{"formula": "InSn", "sg": "#67", "case": "at 0.5 GPa", "xc": "DFT (PBEsol)", "DOS within ~0.2 eV of EF [states/eV per atom]": 0.470, "Fermi-surface average of vF [10⁵ m/s]": 10.24}
{"formula": "MgHgSe2", "sg": "#160", "xc": "r2SCAN meta-GGA", "formation energy [eV/atom]": -0.84}
{"formula": "D022 niobium trialuminide", "xc": "PW91", "computed band gap [eV]": 0.00, "experiment": "NbAl3 (phase not stated): band gap 0 eV (metallic, no gap)"}
{"formula": "ZrSn3S8", "case": "freestanding sheet", "xc": "DFT (PBEsol)", "hole conductivity effective mass (directional harmonic mean) [m₀]": 0.349}
{"formula": "Pb5S4Se", "sg": "#119", "xc": "DFT (PBEsol)", "density [g/cc]": 5.790, "average nearest-neighbor distance ⟨dNN⟩ [Å]": 2.840, "lattice parameter a [Å]": 4.663, "c-axis length [Å]": 32.80, "average distance from the Pb site to its 4 nearest neighbors [Å]": 2.851}
{"formula": "TaNb7C8", "sg": "P2/m", "xc": "DFT (PBEsol)", "DOS within ~0.4 eV of EF [states/eV per atom]": 0.353}
{"formula": "RuNi", "sg": "#221", "xc": "PET-OMat-S (machine-learned potential)", "formation energy [eV/atom]": 0.27}
{"formula": "Sn2HfTiO6", "sg": "#123", "xc": "r2SCAN meta-GGA", "computed lowest direct bandgap [eV]": 1.381}
{"formula": "Zr2TlC", "sg": "P63/mmc", "xc": "DFT (PBEsol)", "formation energy [eV/atom]": -0.74}
{"formula": "wurtzite aluminum arsenide", "sg": "#186", "xc": "r2SCAN meta-GGA", "atomic volume [Å^3/atom]": 22.9, "experiment": "AlAs (F-43m): volume 22.67 Å³/atom (diffraction)"}
{"formula": "Pb2TiSnO6", "sg": "Pmm2", "xc": "DFT (PBEsol)", "effective mass of electrons [m₀]": 0.60}
{"formula": "HfFe3", "sg": "R-3m", "xc": "DFT-LDA", "remark": "doubtful: it includes the strain energy of another functional's geometry", "formation energy [eV/atom]": 0.01}